DFT results

NiCoGe₂ [P4/mmm] by GGA-PBEsol => volume 12.2 Å³ per atom
CsCl-type RuSc, -1% biaxial strain in the (001) plane by PET-MAD-S 1.6 (machine-learned potential) (remark: without LO-TO splitting) => highest zone-center phonon frequency 214 cm⁻¹
rock-salt KBr by GGA-PBE => theoretical smallest direct gap 4.305 eV [observed: band gap 7.4 eV]
Ba₄SeO₃ [Pm3̄m] by GGA-PBE (remark: doubtful: the cell and its end members may not have kept one structure) => energy of mixing from BaO and BaSe in the Fm-3m structure 278.5 meV/atom